Calculated properties

With LDA, we obtain for GaAlN2 (Pmn21) (+1.6% biaxial strain in the (001) plane, other dimensions held) a hole effective mass (harmonic mean over directions) of 0.551 m0.
With r2SCAN, we obtain for Ga2B3As5 (R3m) a density ρ of 5.288 g/cm3, an average nearest-neighbor distance of 2.146 Å, a lattice parameter a of 3.628 Å, a unit cell dimension c of 45.18 Å and a ⟨dNN⟩ (B site, 4-fold coordination) of 2.163 Å.
Calculations on Ti5TaC4 (P3m1) with r2SCAN+rVV10 yield a mean density of states in a window of roughly ±0.2 eV centred on EF of 0.332 states/eV per atom, a spin polarization near the Fermi level of 17.43 % and a max. atomic spin moment ms of 0.413 Bohr magnetons.
With PBE, we obtain for C54 TiSi2 (Fddd) ([001] axis strained uniaxially by -3%) a lattice parameter a of 4.846 Å, a unit-cell edge length b of 8.281 Å, a unit cell dimension c of 8.300 Å, a density ρ of 4.149 g/cm3, an average nearest-neighbor distance of 2.495 Å and a d_min(Si–first shell) of 2.489 Å. Measurements on TiSi2 (Fddd) find a = 4.8, b = 8.27, c = 8.55 Å (quoted from Rosenkranz and Frommeyer, on the paper's own axes). Measurements on unstrained TiSi2 (Fddd) find a density of 4.07 g/cm³.
With PBEsol, we obtain for Ca2ScNbO6 (P4/mmm) (at p = 4.5 GPa) a calculated lowest direct bandgap of 1.335 eV.
Calculations on In2SbAs (F-43m) with HSE06 (remark: doubtful: it includes the strain energy of another functional's geometry) yield an E − E(P-4m2 ordering) of 2.696 meV per atom.
With PBE0@PBE, we obtain for rutile-type MgF2 a calculated E_gap of 9.9 eV. In the lab, MgF2 (P42/mnm) shows a band gap of 12.0 eV.
Calculations on Hf3NbO8 (Pm-3m) (+3% biaxial strain in the (001) plane) with r2SCAN (remark: doubtful: the average over energy may be far from the value at the Fermi level itself, and can even change the other way) yield a mean density of states in a window of roughly ±0.4 eV centred on EF of 0.334 states/eV per atom.
With PBEsol, we obtain for TiPtSi2 (Pmn21) (biaxial ε∥ = +1.5%, (001) plane) a calculated E_gap of 0.0 eV.
With PET-MAD-S 1.6 (machine-learned potential), we obtain for Ba2ZrTiO6 (Fm-3m) (+1% uniaxial strain along [001]) a mean atomic volume of 14 Å3/atom.
With PET-OMat-S (machine-learned potential), we obtain for ordered InP0.2As0.8 (I-4m2) ([110] axis strained uniaxially by +1.5%) a mean atomic volume of 29 Å3/atom.
With PBEsol, we obtain for rutile (TiO2) (biaxial ε∥ = +1.5%, (001) plane) a lattice parameter a of 4.667 Å, a unit cell dimension c of 2.920 Å, a density ρ of 4.170 g/cm3, an average nearest-neighbor distance of 1.946 Å, a d_min(O–first shell) of 1.946 Å and a maximum first-shell O–neighbour separation r_max of 2.014 Å. Experimentally, unstrained TiO2 (rutile, P42/mnm) has a = 4.587, c = 2.954 Å (low temperature) and a density of 4.26 g/cm³ (298 K).
With PBEsol, we obtain for Mn3AlC (Pm-3m) a mean density of states in a window of roughly ±0.2 eV centred on EF of 0.736 states/eV per atom, a spin polarization near the Fermi level of -38.38 % and a max. atomic spin moment ms of 1.288 Bohr magnetons. In experiments on Mn3AlC (Pm-3m), the ordered moment is 1.25 μB (perovskite type, for Mn).
With PBEsol, we obtain for half-Heusler ErNiBi a density ρ of 11.08 g/cm3, an average nearest-neighbor distance of 2.766 Å, a lattice parameter a of 6.388 Å and a ⟨dNN⟩ (Er site, 4-fold coordination) of 2.766 Å. As measured, it has a = 6.386 Å (polycrystal, powder X-ray diffraction).
With PBEsol, we obtain for LaFeO3 (Pm-3m) a mean density of states in a window of roughly ±0.2 eV centred on EF of 0.446 states/eV per atom, a spin polarization near the Fermi level of -57.82 % and a max. atomic spin moment ms of 2.370 Bohr magnetons. As measured, LaFeO3 (orthorhombic perovskite, Pnma) has an ordered moment of 4.4 μB (for Fe, neutron diffraction).
Calculations on 2H-GaSb with PBE yield a compression modulus of 45 GPa. When GaSb (6-coordinate) is measured, the bulk modulus is 58.8 GPa (high-pressure phase).
Calculations on AlB3As4 (Imm2) (at p = 3 GPa) with rev-vdW-DF2 yield a mean atomic volume of 16 Å3/atom.
With PBE, we obtain for Ga4P3As (Amm2) (on the lattice of Ga4P3Sb) a calculated E_gap of 0.6 eV. In the lab, GaP0.75As0.25 (alloy, F-43m) shows a band gap of 2.12 eV (300 K, indirect, single-crystal epitaxial film, optical measurement).
Calculations on NaNbS2 (P63/mmc) ((10-10) biaxial strain, ε∥ = +3%, ε⊥ = 0) with PBE (remark: doubtful) yield a me* of 0.56 m0.
With r2SCAN, we obtain for GeSi3O8 (Cmmm) a me* of 0.42 m0.
With PBEsol, we obtain for ordered GaP0.5As0.5 (P3m1) (+1.5% [11-20]/[1-100] shear strain) an average nearest-neighbor distance of 2.380 Å, a d_min(Ga–first shell) of 2.365 Å and a maximum first-shell Ga–neighbour separation r_max of 2.454 Å.
Calculations on Ge2Sn9C (P3m1) with PET-MAD-S 1.6 (machine-learned potential) yield a mean atomic volume of 30 Å3/atom.
Calculations on Na3BS3 (C2/c) with rSCAN yield a calculated lowest direct bandgap of 3.019 eV.
With SevenNet-l3i5 (machine-learned potential), we obtain for InBPSb (Pmm2) (remark: without LO-TO splitting) a highest-frequency Γ mode without LO–TO splitting of 704 1/cm.